Calculations on platinum monosulfide (space group P4_2/mmc) (uniaxially strained by +3% along [001], zero transverse strain) with GW (G₀W₀@PBE) (remark: doubtful: the gap is so narrow that the bands may be crossed or inverted) yield a calculated band gap of 0.08 eV. In the lab, unstrained PtS (P42/mmc) shows an optical gap of 0.8 eV (300 K, direct).

Calculations on 2H-aluminum nitride with DFT (PBEsol) (remark: without LO-TO splitting) yield a top optical phonon of 718 cm⁻¹. When AlN (F-43m) is measured, the highest zone-centre phonon is 646 cm⁻¹ (film, infrared spectroscopic ellipsometry).

Calculations on HfN3Zr2 (space group I4/mmm) with DFT (PBE) yield a density of states within about 0.2 eV of the Fermi level of 0.308 states/eV per atom.

With SevenNet-0 (machine-learned potential), we obtain for AlNbRu2 (space group P4/mmm) a lowest optical phonon at the zone centre (negative if imaginary) of 93.87 cm⁻¹.

With DFT (PBEsol), we obtain for Heusler MgNi2Sb a bulk modulus of 128 GPa.

With SCAN, we obtain for AgAl (space group P-3m1) a mean Fermi velocity of 8.465 10⁵ m/s.

Calculations on β-lithium antimonide with PBEsol+D3(BJ) yield a hole mass (harmonic mean over directions) of 0.261 m_e.

Calculations on Ta2TiC3 (space group I4/mmm) with r2SCAN meta-GGA yield a density of states within about 0.2 eV of the Fermi level of 0.301 states/eV per atom, a Drude plasma energy (mean over directions) of 6.795 eV, a Drude plasma energy (in the basal plane) of 6.863 eV, a Drude plasma energy (along c) of 6.657 eV, a resistivity times mean free path, ρλ (mean over directions) of 8.699 10⁻¹⁶ Ω m² and a resistivity times mean free path, ρλ (in the basal plane) of 8.784 10⁻¹⁶ Ω m².

Calculations on CoNiAl2 (space group P4/mmm) with EAM (force field) yield a volume of 11.5 Å³ per atom.

With DFT (PBEsol), we obtain for wurtzite mercuric sulfide an elastic constant C44 of 13.20 GPa, a Poisson's ratio (Hill average) of 0.379, a longitudinal speed of sound in a polycrystal of 3.264 km/s, a transverse speed of sound in a polycrystal of 1.440 km/s and an elastic Debye temperature of 164.3 K. Experimentally, HgS (cinnabar, P3121) has a longitudinal speed of sound of 2.4 km/s and a transverse speed of sound of 1.27 km/s. Experimentally, HgS (phase not stated) has a Debye temperature of 152 K (calorimetric, extrapolated to 0 K).

Calculations on Ca3Ga3Ge2H3Sn (space group R3) with PET-OMAD-S (machine-learned potential) yield a transverse speed of sound in a polycrystal of 2.572 km/s and an elastic Debye temperature of 325.6 K.

Calculations on lithium aluminide (space group Fd-3m) (lattice fixed to that of LiZn) with r2SCAN meta-GGA yield a Drude plasma energy (mean over directions) of 2.500 eV, a resistivity times mean free path, ρλ (mean over directions) of 41.85 10⁻¹⁶ Ω m², a Poisson's ratio (Hill average) of 0.221, a longitudinal speed of sound in a polycrystal of 8.675 km/s, a transverse speed of sound in a polycrystal of 5.190 km/s and an elastic Debye temperature of 706.8 K.

With DFT-LDA, we obtain for delafossite copper gallium oxide (space group R-3m) (uniaxial [0001] strain of +2.4%) a calculated band gap of 0.75 eV. Experiment gives unstrained CuGaO2 (R-3m) a band gap of 2.55 eV (powder, optical absorption).

With r2SCAN meta-GGA, we obtain for C2NbSi (space group P-4m2) a density of states within about 0.2 eV of the Fermi level of 0.279 states/eV per atom.

Calculations on CNZr2 (space group P-3m1) with r2SCAN meta-GGA yield a resistivity times mean free path, ρλ (in the basal plane) of 22.85 10⁻¹⁶ Ω m² and a resistivity times mean free path, ρλ (along c) of 8.465 10⁻¹⁶ Ω m².

Calculations on Al2GaNP2 (space group Cm) with DFT (PBEsol) yield a bulk modulus of 109 GPa.

With DFT (PBE), we obtain for ordered Zr0.25Ti0.25Hf0.5N (space group I-4m2) (remark: doubtful: it includes the strain energy of another functional's geometry) an energy of formation of -1.73 eV per atom.

With DFT (PBEsol), we obtain for α-scandium (uniaxial [0001] strain of -1.5%) (remark: without LO-TO splitting) a top optical phonon of 248 cm⁻¹. Measurements on unstrained Sc (P63/mmc) find a highest zone-centre phonon of 230.5 cm⁻¹ (inelastic neutron scattering).

Calculations on calcite-type lutetium borate with DFT (PBEsol) yield a calculated band gap of 4.96 eV.

With GFN1-xTB (tight binding), we obtain for 4H diamond (C) (space group P63/mmc) a volume of 5.6 Å³ per atom. Experiment gives C (Fd-3m) a volume of 5.67 Å³/atom (313 K, diffraction).

Calculations on Li8OSe3 (space group Pm-3m) with DFT (PBEsol) yield a static permittivity of 15.8.

With DFT (PBEsol), we obtain for Ir3Nb (space group Pm-3m) an elastic constant C44 of 269.8 GPa, a Drude plasma energy (mean over directions) of 5.551 eV, a resistivity times mean free path, ρλ (mean over directions) of 12.17 10⁻¹⁶ Ω m², a Poisson's ratio (Hill average) of 0.236, a longitudinal speed of sound in a polycrystal of 5.809 km/s and a transverse speed of sound in a polycrystal of 3.415 km/s.

With DFT (PBEsol), we obtain for D022 niobium trialuminide (at 10 gigapascals) a volume of 14.7 Å³ per atom.

Calculations on copper dialuminide (space group Fm-3m) (lattice fixed to that of AuAl2) with DFT (PBE) yield a density of states within about 0.2 eV of the Fermi level of 0.347 states/eV per atom and a mean Fermi velocity of 10.63 10⁵ m/s.